In the lab, Bi2STe2 (R-3m) shows a volume of 32.29 Å³/atom (diffraction). rev-vdW-DF2 predicts that tetradymite (Bi2STe2) has an atomic volume of 31.8 Å^3/atom.

r²SCAN predicts that Hf2ZrNbWC5 in P63mc has a magnetization M of 0.00 μB/atom.

HSE predicts that As2CsIrSe6 in C2/m, no. 12 has a calculated min. direct gap of 1.21 eV.

a learned potential, on slabs that it relaxed and DFT didn't gives CuLiRu2 in P-3m1, no. 164 a ⟨γ⟩_Wulff (MLIP-relaxed slabs, not DFT-relaxed) of 1.39 J/m^2, a Wulff area fraction of the main facet family from slabs relaxed with a machine-learning potential but not with DFT of 55 %, an equilibrium crystal shape (ECS) flatness (slabs relaxed by ML potential, not DFT) of 2.42, an elongation of the Wulff polyhedron based on surface slabs relaxed by a machine-learned force field instead of DFT of 1 and an equilibrium morphology sphericity (slabs optimised by ML potential, not by DFT) of 0.78.

r²SCAN+rVV10 predicts that InPtTe in R-3m, no. 166 has a formation energy per atom of -0.43 eV atom⁻¹.

r²SCAN gives Sc3Zr2CN4 in R-3m a formation energy per atom of -1.93 eV atom⁻¹.

In experiments on O2Ti (Pnma), the volume is 11.43 Å³/atom (diffraction). revTPSS gives ramsdellite O2Ti in Pnma, no. 62 an atomic volume of 11.5 Å^3/atom.

r²SCAN gives In3O2Pr7 in Cmmm, no. 65 a formation energy per atom of -1.36 eV atom⁻¹.